Computed values

Ni6 Sc3 Zn2 [Im-3m, no. 229] by r2SCAN+rVV10 => computed band gap Eg 0.0 eV
CuAu-ordered InGaSb2 by r2SCAN+rVV10 => computed band gap Eg 0.1 eV; vs lab value: Ga0.5In0.5Sb (alloy, F-43m): band gap 0.34 eV
As3 K1 Sn3 [Pnma, no. 62] by HSE => computed band gap Eg 0.9 eV
Bi2 Nb1 Nd1 O9 Ti1 [P2_1, no. 4] by HSE (remark: 4f levels left out) => computed band gap Eg 3.9 eV
In1 S1 [I4/mmm, no. 139] by HSE06 with spin-orbit coupling => computed band gap Eg 0.6 eV; vs lab value: In1 S1 (orthorhombic, Pnnm): band gap 1.9 eV
delta-SrSiO3 by HSE => computed band gap Eg 6.3 eV
In1 La1 Pt1 [P-62m, no. 189] by r2SCAN+rVV10 => computed band gap Eg 0.0 eV; vs lab value: band gap 0 eV (a metal, no gap)
Ca7PtSn4Se16 [P-1] by HSEsol => computed band gap Eg 1.0 eV
wurtzite AlN [P63mc] by DD-RSH-CAM => computed band gap Eg 6.5 eV; vs lab value: band gap 6.2 eV (adamantine, 300 K)
KAlTe2 [I4/mcm] by HSE06+D3 => computed band gap Eg 2.4 eV
Ag1 In31 P32 [P-43m, no. 215] by HSE => computed band gap Eg 0.0 eV
Au4 Pt5 [I4/mmm, no. 139] by r2SCAN+rVV10 => computed band gap Eg 0.0 eV
spinel CdIn2O4 [Fd-3m] by DD-r2SCANH with spin-orbit coupling => computed band gap Eg 3.4 eV
F1 O5 Ti1 Tl1 W1 [Ima2, no. 46] by HSEsol => computed band gap Eg 4.3 eV
AgSc7B24O48 [P1] by r²SCAN => computed band gap Eg 0.6 eV
Zn2Sn3O8 [C2/m] by HSE => computed band gap Eg 3.1 eV